Calculated properties

According to r2SCAN, Ce3AsS3 (P213, No. 198) has a computed band gap of 0.68 eV.

At the r2SCAN+rVV10 level, Bi2In4S9 (P21/m) shows a computed band gap of 2.01 eV.

As measured, AgAsS2 (phase not stated) has a band gap of 2.11 eV (295 K, indirect, polarization parallel to crystal axis, indirect absorption edge). At the HSE06 level, trechmannite AgAsS2 shows a computed band gap of 2.34 eV.

According to r2SCAN, Y12Pd5In (Immm) has a computed band gap of 0.00 eV.

Experiment gives MgSr2Si2O7 (P-421m) an optical gap of 7.0 eV (roughly, between 10 K and room temperature, from the excitation spectra of Eu²⁺). At the HSE06 level, Sr-åkermanite (MgSr2Si2O7) (P-421m, No. 113) shows a computed band gap of 6.38 eV.

At the r2SCANh level, In7La24SbO48 (P1, No. 1) (non-spin-polarized) shows a computed band gap of 2.80 eV.

At the DD-r2SCANH with spin-orbit coupling level, ZnNa2SiS4 (I-4, No. 82) shows a computed band gap of 5.45 eV.

According to DD-r2SCANH with spin-orbit coupling, InCuGeS4 (I-4, No. 82) has a computed band gap of 2.62 eV.

At the r2SCAN level, Pd5Mn (Cmmm, No. 65) shows a computed band gap of 0.00 eV.

At the HSE06 level, PdSeO4 (C2/c, No. 15) shows a computed band gap of 3.30 eV.

At the DD-r2SCANH with spin-orbit coupling level, AlCd2AgSe4 (I-42m, No. 121) shows a computed band gap of 2.18 eV.

According to HSE06, Zn2CdTe3 (Cc, No. 9) has a computed band gap of 2.01 eV.

Measurements on HfBaN2 (P4/nmm) find a band gap of 2.17 eV (polycrystal, optical absorption edge). At the G0W0 with spin-orbit coupling level, HfBaN2 (P4/nmm, No. 129) shows a computed band gap of 2.43 eV.

At the r2SCANh level, Al7Ga24BN32 (P1, No. 1) shows a computed band gap of 3.70 eV.

According to HSE06, KCuTe2 (P21/c) has a computed band gap of 1.39 eV.

According to r2SCAN, InCrO3 (Pnma) has a computed band gap of 1.62 eV.

According to DD-r2SCANH with spin-orbit coupling, HgAgS (C2/m, No. 12) has a computed band gap of 1.94 eV.

At the HSE06 level, Al2Zn3S6 (R3, No. 146) shows a computed band gap of 3.71 eV.

According to HSE06, Zn2AsI (I-42d, No. 122) has a computed band gap of 2.30 eV.

Experiment gives PbO (Pbcm) a band gap of 2.8 eV (massicot (β), approximate value). At the HSE06+D3 level, beta-PbO shows a computed band gap of 2.94 eV.

At the HSE06 level, MgSrF4 (Cmc21, No. 36) shows a computed band gap of 9.21 eV.

In the lab, SnBr2 (Pnma) shows a band gap of 3.4 eV (powder, 300 K, diffuse reflectance). According to r2SCAN+rVV10, SnBr2 (Pnma, No. 62) has a computed band gap of 2.72 eV.

According to r2SCAN, PdMgY4 (F-43m, No. 216) has a computed band gap of 0.00 eV.

According to HSE06, Sn3Na4S8 (C2/c, No. 15) has a computed band gap of 2.76 eV.